Calculated properties

| crystal | symmetry | theory | result | experimental value |
|---|---|---|---|---|
| AgTaCl7 | P-1 | r²SCAN | heat of formation -1.23 eV/atom | - |
| Rh2CdPb2 | P4/mbm | r²SCAN | mean atomic volume 19.8 Å^3/atom | - |
| lithium metaborate | P3$_{1}$21, #152 | r²SCAN | computed bandgap energy 9.22 eV | LiBO2 (P21/c): optical gap 7.56 eV (vacuum-UV transmission cutoff) |
| Na$_{2}$SiSe$_{3}$ | Cmc2$_{1}$, #36 | HSE | computed bandgap energy 3.17 eV | - |